Simulation summary

* m-VLaO4: GGA-PBEsol (remark: the highest of several in any direction) LO phonon at Γ 928 cm⁻¹
* L12 Rh3Ta in Pm-3m: LDA volume 13.9 Å³ per atom [measured: volume = 14.38 Å³/atom (diffraction)]
* α-GaF3, single point on the r2SCAN geometry: r²SCAN with independent particles and HSE06's gap, where absorption reaches 1 per μm theoretical optical gap 8.01 eV [measured: band gap = 9.8 eV]
* Tl3AsSe3 in R3m: r²SCANh volume 30.2 Å³ per atom [measured: volume = 28.50 Å³/atom (diffraction)]